Computed values

## ScNi2 in Fd-3m
DFT-r2SCAN results
volume per atom: 13.4 Å3/atom
measured: volume = 13.72 Å³/atom (diffraction)

## YbAgS2 in I41/amd
r2SCAN+rVV10 results
volume per atom: 20.6 Å3/atom
measured: volume = 21.16 Å³/atom (diffraction)